{"compound": "Co4NiSi10", "space_group": "I4/m", "method": "PW91", "density of states within about 0.4 eV of the Fermi level [states/eV per atom]": 0.282}
{"compound": "cubic CuPdNiIn", "space_group": "F-43m, no. 216", "method": "PET-OMat-S (machine-learned potential)", "lowest optical phonon at the zone centre (negative if imaginary) [cm⁻¹]": 126.2}
{"compound": "vanadium aluminium carbide MAX phase", "space_group": "P63/mmc, no. 194", "system": "(0001) plane strained biaxially by -2%", "method": "r²SCAN", "strain normal to the (0001) plane [%]": 1.183}
{"compound": "trigonal YScBN3", "space_group": "P3m1, no. 156", "method": "r²SCAN", "lowest optical phonon at the zone centre (negative if imaginary) [cm⁻¹]": -534.3}
{"compound": "NaPt3C", "space_group": "P6/mmm", "method": "r²SCAN", "volume [Å³/atom]": 14.7}
{"compound": "hexagonal MoP (molybdenum monophosphide)", "space_group": "P63/mmc, no. 194", "system": "relaxed from P63mc", "method": "TPSS", "remark": "doubtful: it includes the strain energy of another functional's geometry", "energy relative to the P63/mmc structure [meV/atom]": 30.25}
{"compound": "trigonal MoTiS4", "space_group": "P-3m1, no. 164", "system": "(0001) plane strained biaxially by -1.5%", "method": "GFN1-xTB (tight binding)", "remark": "doubtful: it relaxed to a cell whose proportions differ from the given one's by over 8%", "energy relative to the unstrained cell [meV/atom]": 4.421, "mean in-plane stress, positive in tension [GPa]": -2.889}
{"compound": "GeSi2O6", "space_group": "C222", "system": "+1.6% uniaxial strain along [001]", "method": "HSE06@PBE", "calculated smallest direct gap [eV]": 6.338}
{"compound": "β-carborundum", "method": "r²SCAN", "energy relative to the P3m1 structure [meV/atom]": -0.18}
{"compound": "tetragonal Ba2ZrSnO6", "space_group": "P4/mmm, no. 123", "method": "GGA-PBE", "calculated smallest direct gap [eV]": 2.655, "experimental value": "BaZr0.5Sn0.5O3 (alloy, Pm-3m): band gap 4.2 eV (UV-vis diffuse reflectance at room temperature)"}
{"compound": "Ni", "space_group": "Fm-3m", "method": "GGA-PBEsol", "magnetic moment [μB/atom]": 0.65, "experimental value": "saturation moment per atom 0.616 μB (extrapolated to 0 K)"}
{"compound": "Ca2ZrPbO6", "space_group": "Fm-3m", "method": "GGA-PBEsol", "remark": "doubtful", "hole mass (harmonic mean over directions) [m_e]": 1.276}
{"compound": "tetragonal Hf2NbC2N", "space_group": "I4mm, no. 107", "method": "AM05", "remark": "doubtful: it includes the strain energy of another functional's geometry", "formation energy [eV/atom]": -1.17}
{"compound": "realgar (arsenic(II) sulfide)", "system": "+1.8% shear, axes [010] and [001]", "method": "PBE0@PBE", "calculated smallest direct gap [eV]": 3.190}
{"compound": "Zr10AlGaSn6", "space_group": "P-31m", "method": "r²SCAN", "volume [Å³/atom]": 21.5}
{"compound": "Si7C9", "space_group": "Pmm2", "method": "rVV10", "volume [Å³/atom]": 13.9}